formula & space group & method & result & experiment \\
\hline
orthorhombic LaNi$_2$Sn$_4$Sr & Amm2 & r²SCAN & ρλ along the worst axis 31.7 ×10⁻¹⁶ Ω m² & - \\
triclinic C$_9$H$_{13}$CuIN$_9$S$_3$ & P$\bar{1}$ & r2SCAN+rVV10 & G 5.0 GPa; tensile modulus 13.3 GPa; Poisson ratio 0.32; theoretical density 2.13 g/cm^3; incompressibility K 12.1 GPa; universal anisotropy index A^U 1.8 & - \\
Ni5Pt6Zn & Immm & r²SCAN & N(E$_F$) with SOC 0.83 per eV per atom; atomization energy per atom with SOC 4.79 eV per atom & - \\
CeCo4B4-type B$_4$Rh$_4$Y & - & r²SCAN & B quadrupolar coupling constant C$_Q$ (absolute value) 0.414 MHz; highest pure quadrupole resonance frequency of boron 0.216 MHz & - \\
NiPt3 & Pmmm & r²SCAN & ρλ along the worst axis 7.51 ×10⁻¹⁶ Ω m²; spin polarisation of the current 3 % & - \\
Zn5In2S8 & I-4m2 & HSE & calculated minimum direct band gap 2.63 eV; calculated E$_g$^SOC 2.62 eV & Zn5In2S8 (P3m1): band gap = 2.88 eV (powder, diffuse reflectance); Zn5In2S8 (hexagonal): band gap = 2.84 eV \\
tetragonal HfY$_4$Zn$_5$ & P4/mmm & r²SCAN & volume per atom 21.5 Å3/atom & - \\
trigonal CuMg$_6$Pd$_{10}$ & P$\bar{3}$1m & r²SCAN & ρλ along the worst axis 17.0 ×10⁻¹⁶ Ω m² & - \\
tetragonal Ta$_2$Tc & I4/mmm & r²SCAN & reflectivity at 450 nm 58 %; reflectivity at 550 nm 56 %; reflectivity at 633 nm 56 %; reflectivity at 650 nm 56 % & - \\
caledonite (Pb$_5$Cu$_2$(CO$_3$)(SO$_4$)$_3$(OH)$_6$) & - & r2SCAN+U+rVV10 & H 1s PDOS per atom integrated over occupied states 0.3; H 1s-band center vs. VBM (occupied states) -6.27 eV; C 2p PDOS per atom integrated over occupied states 1.4; C 2p-band center vs. VBM (occupied states) -5.87 eV; S 3p PDOS per atom integrated over occupied states 1.2; S 3p-band center vs. VBM (occupied states) -6.64 eV & - \\
monoclinic BrF$_2$Ir & C2/m & r2SCAN+rVV10 & EFG V$_{zz}$ (Br) -54.4 ×10²¹ V/m²; η of the EFG at Br 0.33; Br quadrupolar coupling constant C$_Q$ (absolute value) 406 MHz; highest pure quadrupole resonance frequency of bromine 207 MHz; EFG V$_{zz}$ (F) -15.2 ×10²¹ V/m²; η of the EFG at F 0.72 & - \\
Ti2AlSn & P4/mmm & r²SCAN & net spin moment 0.00 μB per atom & - \\
orthorhombic AlCePt & Pnma & r²SCAN & Re ε$_r$ at 633 nm wavelength -1.7; imaginary part of the dielectric function at 633 nm 19 & - \\
triclinic C$_{17}$H$_{14}$Cl$_2$O$_3$ & P$\bar{1}$ & r2SCAN+rVV10 & average partial charge on carbon by Bader partitioning 0.18 e; average partial charge on hydrogen by Bader partitioning 0.07 e; average partial charge on oxygen by Bader partitioning -1.17 e; average partial charge on chlorine by Bader partitioning -0.26 e & - \\
tetragonal Ni$_2$PdPt$_3$ & P4/mmm & r²SCAN & width of the photon-energy range with hyperbolic dispersion 0.00 eV; mean ε2 over 800–2500 nm (interband only, no Drude term) 53 & - \\
orthorhombic CuGaZn$_2$ & Cmcm & r²SCAN & N(E$_F$) 0.28 per eV per atom & - \\